Computed values

W<sub>2</sub>Mo<sub>2</sub>SSe<sub>7</sub> in P3m1, trigonal, neutral S-on-W antisite defect (S<sub>W</sub>) (next to 3 S and 3 Se), 36-atom cell, from the pure elements; r2SCAN+D3(BJ); E<sub>form</sub> 5.00 eV
Si<sub>6</sub>Ge<sub>5</sub>Sn in P1, triclinic, neutral Si vacancy (V<sub>Si</sub>) (site 4 of 6), 24-atom cell, from the pure elements; MACE-MPA-0 (machine-learned potential); E<sub>form</sub> 1.27 eV
Li<sub>3</sub>TlTe<sub>3</sub> in Pm-3m, cubic, neutral Tl vacancy (V<sub>Tl</sub>), 28-atom cell, from the pure elements; r2SCAN; E<sub>form</sub> 1.56 eV
RuTi in Pm-3m; r2SCAN (remark: doubtful: it includes the strain energy of another functional's geometry); heat of formation -0.81 eV/atom; vs lab value: formation enthalpy -154 kJ/mol (by calorimetry)
WMoGe<sub>2</sub>Si<sub>2</sub> in Amm2, orthorhombic; PBE; volume 14.5 Å3/atom
PbCaZrTiO6 in I-4; r2SCAN; heat of formation -3.08 eV/atom
LuY2Ni3Sb3 in P3m1, (11-20) surface, 6.7 Å film; PBE; avg. NN distance r<sub>NN</sub> 2.646 Å; slab thickness between the outermost nuclei 4.753 Å; shortest interatomic contact 2.576 Å
α-GeSe, freestanding sheet, 1 layer; optB88-vdW (remark: doubtful); cleavage energy E<sub>cl</sub> 0.51 J m-2
Sb<sub>4</sub>Se<sub>3</sub>Te<sub>3</sub> in P1, triclinic, neutral Sb vacancy (V<sub>Sb</sub>) (site 1 of 4), 30-atom cell, from the pure elements; rSCAN (remark: doubtful: it includes the strain energy of another functional's geometry); E<sub>form</sub> 1.09 eV
WMo<sub>6</sub>(11-20) in R-3, rhombohedral, 11.7 Å film; EAM (force field); γ<sub>surf</sub> 2.40 J m-2
stannite-type CoCu2SiS4, neutral Si vacancy defect, cell size N_atoms = 32; TPSS (remark: not the ground state); mean density of states in a window of roughly ±0.4 eV centred on E<sub>F</sub> 0.438 states/eV per atom; spin polarisation in the vicinity of the Fermi level 13.81 %; total spin moment per cell 9.374 μ_B; largest single-site spin moment (m<sub>max</sub>) 2.154 μ_B
HfZrSi2 in P21/m; PET-OMat-S (machine-learned potential); Voigt–Reuss–Hill shear modulus 88.81 GPa; VRH Young's modulus 220.9 GPa
FeCo5 in P-6m2, (11-20) surface, 4.9 Å film; PBEsol (remark: doubtful); mean density of states in a window of roughly ±0.2 eV centred on E<sub>F</sub> 1.159 states/eV per atom; spin polarisation in the vicinity of the Fermi level -76.32 %
InGaPAs(11-20) in R3m, rhombohedral, 10.3 Å film; PBE+D4 (remark: doubtful: it includes the strain energy of another functional's geometry); γ<sub>surf</sub> 0.73 J m-2
Ta<sub>2</sub>Mo<sub>2</sub>SSe<sub>7</sub> in P3m1, trigonal, As substituting for Se (As<sub>Se</sub>) (site 4 of 7), 14.3% As; r2SCAN+D3(BJ) (remark: doubtful); mean density of states in a window of roughly ±0.4 eV centred on E<sub>F</sub> 0.512 states/eV per atom
CrB-type CaSi(001), 5.8 Å film; optB88-vdW; E<sub>vac</sub> − E<sub>F</sub> 3.75 eV
AuSe in C2/m, (010) surface, 7.5 Å film; PBEsol; E<sub>vac</sub> − E<sub>F</sub> 4.99 eV
As2Se2S, sheet; HSEsol; conduction band minimum below the vacuum level 3.51 eV
In<sub>2</sub>SeS in R3m, rhombohedral, freestanding sheet, 4 layers; HSE06@PBE; calculated minimum vertical band gap 1.347 eV
SnS in Pnma, orthorhombic; MS2; calculated band gap 0.63 eV; vs lab value: band gap 1.1 eV (herzenbergite, indirect)
GdRuPdSi2 in I-4m2, (100) surface, 4.1 Å film; PBE; γ<sub>surf</sub> 1.69 J m-2
Ga2NP in P3m1, (11-20) surface, 5.3 Å film; PBE; ionization potential (IP) 5.41 eV
HfCoNiSi<sub>2</sub> in I-4m2, tetragonal; PET-OMat-S (machine-learned potential); volume 13.4 Å3/atom
hexagonal LaCl<sub>3</sub>(0001), 4.4 Å film; PBE; γ<sub>surf</sub> 0.07 J m-2
Cs4SnGeI7Cl5 in P1; PBEsol; heat of formation -1.26 eV/atom
InGa<sub>2</sub>AlSb<sub>4</sub>(11-20) in R3m, rhombohedral, 6.6 Å film; r2SCAN; conduction band minimum below the vacuum level 4.60 eV
Si<sub>3</sub>Ge<sub>3</sub>N<sub>8</sub> in Pm, monoclinic, neutral N vacancy (V<sub>N</sub>) (site 7 of 8), 28-atom cell; PBE; average displacement of first-nearest-neighbor atoms away from the defect site 0.139 Å; maximum host-atom displacement Δr<sub>max</sub> 0.815 Å
vacancy-ordered double perovskite Cs<sub>2</sub>MoCl<sub>6</sub>(111) in Fm-3m, cubic, 6.1 Å film; PBE; E<sub>vac</sub> − E<sub>F</sub> 4.98 eV
PbBrI in P3m1, sheet, 1 layer; rev-vdW-DF2; calculated band gap 2.69 eV
AlGa<sub>3</sub>N<sub>4</sub>(010) in Cm, monoclinic, 6.4 Å film; PBE; ionization potential (IP) 5.87 eV
TaGe<sub>2</sub>, slab model of the (0001) surface, about 9 Å thick, with Al for the outermost Ge; LDA; mean density of states in a window of roughly ±0.2 eV centred on E<sub>F</sub> 0.673 states/eV per atom
Ni3In in Pm-3m; PBE; mean density of states in a window of roughly ±0.4 eV centred on E<sub>F</sub> 0.997 states/eV per atom; spin polarisation in the vicinity of the Fermi level -33.66 %; largest single-site spin moment (m<sub>max</sub>) 0.258 μ_B